First-principles data

Task: estimate the PBE0@PBE result for yttrium zirconate pyrochlore (biaxial ε_∥ = -1.6%, (001) plane).
Answer: calculated band-gap energy 5.25 eV

Task: estimate the revPBE result for B2 MnRh (biaxial ε_∥ = -1%, (001) plane).
Answer: density of states within about 0.2 eV of the Fermi energy 0.822 states/eV per atom, electron spin polarization in an energy window around E_F 80.02 %, maximum site-projected spin moment 3.447 μB, energy relative to the unstrained structure 2.161 meV/atom and half-trace of the in-plane stress tensor (compression negative) -2.268 GPa
In the lab, unstrained MnRh (tetragonal CuAu (L1_0) type, P4/mmm) shows an ordered moment of 2.3 μB (for Mn, 77 K, neutron diffraction).

Q: What does DFT-PBE give for Nb₅WC₃B₃ (space group P3m1) (at 7.5 GPa)?
A: The atomic volume is 11.3 Å3/atom.

Task: estimate the DFT-PBEsol result for Fe₃Co₄PtPd₄ (space group Pmm2) ((010) biaxial strain, ε_∥ = -2.25%, ε_⊥ = 0).
Answer: density of states within about 0.4 eV of the Fermi energy 0.835 states/eV per atom, electron spin polarization in an energy window around E_F -47.66 %, maximum site-projected spin moment 2.912 μB and half-trace of the in-plane stress tensor (compression negative) -12.09 GPa

Task: estimate the DFT-PBE result for fcc silver.
Answer: calculated density 10.04 g/cm³, average nearest-neighbor distance ⟨d_NN⟩ 2.933 Å, lattice constant a 4.147 Å and mean distance between the silver site and the 12 closest atoms 2.933 Å
In the lab, Ag (Fm-3m) shows a density of 10.5 g/cm³ (cubic close-packed) and a = 4.086 Å (fcc).

Task: estimate the DFT (LDA) result for Co₃Ni₂Si₁₀ (space group R3̄m).
Answer: atomic volume 12.4 Å3/atom

Q: What does vdW-DF-C09 give for ScNbP₂Br₂ (space group Pm)?
A: The enthalpy of formation is -1.06 eV/atom.

Task: estimate the HSE06@PBE result for LiNbO2S (space group Cc).
Answer: calculated E_g^dir 2.030 eV